Compound & Symmetry & Case & Method & Remark & Result & lab value \\
\hline
SrZn2F6 & P-31m & - & PBEsol & - & elastic constant C33 84.17 GPa; elastic constant C44 36.36 GPa; Poisson's ratio (Hill average) 0.342; longitudinal speed of sound in a polycrystal 4.963 km/s; transverse speed of sound in a polycrystal 2.433 km/s; elastic Debye temperature 336.8 K & - \\
Ag5Sn & R32 & Pb on the Ag site (next to 10 Ag and 2 Sn), 1/20 substitution & rev-vdW-DF2 & doubtful: it includes the strain energy of another functional's geometry & substitution energy 0.46 eV & - \\
ordered Al0.5Ga0.5 & R-3m & -1.5% biaxial strain in the (0001) plane ({111} of the parent cubic lattice) & PBEsol & doubtful & density of states within about 0.4 eV of the Fermi level 0.382 states/eV per atom & - \\
AgCu3Al6 & P3m1 & Hg on the Al site (site 2 of 6), 1/18 substitution & PET-OMat-S (machine-learned potential) & - & substitution energy 0.33 eV & - \\
WMo2Si6 & Fmmm & - & HSE12+SOC & - & theoretical band gap 0.00 eV & - \\
TaMoFe4 & - & (10-10) film, about 8 Å thick, with Mn for the outermost Fe & PBEsol & - & work function 4.42 eV & - \\
Ir2PdGa3(110) surface & P4/mmm & 8.2 Å slab & PET-OMat-S (machine-learned potential) & - & surface energy 1.17 J/m2 & - \\
Cu4Al3 & R3m & - & r2SCAN & - & lattice constant a 2.721 Å; lattice constant c 43.10 Å & - \\
PtCu2Al(100) surface & I-4m2 & 5.6 Å slab & PBEsol & - & work function 4.74 eV & - \\
YScInAl & P4mm & neutral antisite Y on the In sublattice, supercell size: 32 atoms & HSE03 & - & density of states within about 0.4 eV of the Fermi level 0.602 states/eV per atom & - \\
Ag4Al(101) surface & I4/m & 10.2 Å slab & LDA & doubtful: it includes the strain energy of another functional's geometry & surface energy 1.43 J/m2 & - \\
Li4OBr2 & I4/mmm & Zn on the Li site (10-fold site), 1/36 substitution & PBEsol & doubtful: the moment doesn't fit the electron count, so bands are partly filled on this k-mesh & net spin moment of the cell 0.750 μB; largest spin moment on one atom 0.131 μB & - \\
V2MoRu3 & P4/mmm & neutral antisite vanadium on the Ru sublattice (14-fold site), 24-atom supercell, elemental reference states & LDA & doubtful: it includes the strain energy of another functional's geometry & defect formation energy -0.65 eV & - \\
Ti3TaMo8(001) surface & Immm & 14.3 Å slab & r2SCAN & - & density of states within about 0.2 eV of the Fermi level 0.940 states/eV per atom & - \\
Ag2PO4 & Fddd & (001) surface, 5.9 Å film & PBEsol & - & mean distance to the nearest neighbour 1.714 Å; distance between the film's outermost nuclei 5.274 Å; shortest distance between two atoms 1.535 Å & - \\
post-perovskite magnesium metagermanate & Cmcm & Zn on the Ge site, 1/6 substitution & r2SCAN & - & lattice constant a 2.844 Å; lattice constant b 9.320 Å; lattice constant c 6.947 Å; mean distance from the doped site to its 6 nearest neighbours 2.046 Å; change in volume per atom 1.240 % & - \\
Sc2Pt4AlSi(010) surface & Amm2 & 7.1 Å slab & HSE06 & - & work function 4.00 eV & - \\
LiSrAs & Pnma & - & PBEsol & - & volume 22.6 Å³/atom & volume 23.13 Å³/atom (295 K, diffraction) \\
FrSnTe3 & P-1 & In substituting for Sn, 1 in 6 & optPBE-vdW & doubtful: it includes the strain energy of another functional's geometry & substitution energy 0.09 eV & - \\
Ca2Cu4GeAs3 & P-4m2 & neutral antisite As on the Cu sublattice (site 1 of 3), 30-atom supercell, elemental reference states & HSE06 & doubtful: it includes the strain energy of another functional's geometry & defect formation energy 2.14 eV & - \\
YHf2N3 & - & (11-20) surface slab, thickness ≈ 10 Å, indices referred to the ordered cell, La substituted for the outermost Y & PBEsol & - & work function 2.68 eV & - \\
MnHgSe2(11-20) surface & R-3m & 6.7 Å slab & PBEsol & - & work function 4.87 eV & - \\
ordered MgS0.5Te0.5 & I-42d & neutral S self-interstitial, 32-atom supercell, elemental reference states & PBEsol & - & defect formation energy 0.58 eV & - \\
Y2ScGe2(101) surface & P4/mbm & 9.1 Å slab & r²SCAN+D3(BJ) & - & surface energy 1.81 J/m2 & - \\
Ag2ZnF5 & Cmcm & (001) surface, 10.6 Å film & PBEsol & - & surface energy 0.16 J/m2 & - \\
ordered Cd0.25Hg0.75Se0.5Te0.5(11-20) surface & R3m & 11.2 Å slab & HSE06 & doubtful: it includes the strain energy of another functional's geometry & surface energy 0.15 J/m2 & - \\
Hf6NiGa2 & P-62m & - & PBEsol & - & energy of formation -0.42 eV/atom & - \\
Al2Se3 & I41md & neutral Se vacancy (2-fold site), 30-atom cell, Al-rich & revTPSS & doubtful: it includes the strain energy of another functional's geometry & defect formation energy 1.76 eV & - \\
Cd3In2GeO8 & P1 & Sb on the Cd site (site 1 of 3), 1/6 substitution & HSE06 & doubtful: it includes the strain energy of another functional's geometry & substitution energy 0.96 eV & - \\
Tl2PdFBr3 & Amm2 & I on the Br site (site 1 of 2), 1/12 substitution & rVV10 & - & theoretical widest gap near the Fermi level 0.831 eV; theoretical gap between filled and empty levels 0.526 eV & - \\
MoAl5 & R-3c & Ag on the Mo site, 12.5% Ag doping & OFR2 & - & density of states within about 0.4 eV of the Fermi level 0.314 states/eV per atom & - \\
In6AlP7 & R3m & neutral P vacancy (site 5 of 7), 42-atom cell & B3LYP & doubtful: the run may have ended in a false, metastable or unconverged electronic or spin state & theoretical widest gap near the Fermi level 0.476 eV; theoretical gap between filled and empty levels 0.000 eV; net spin moment of the cell 0.500 μB; largest spin moment on one atom 0.094 μB & - \\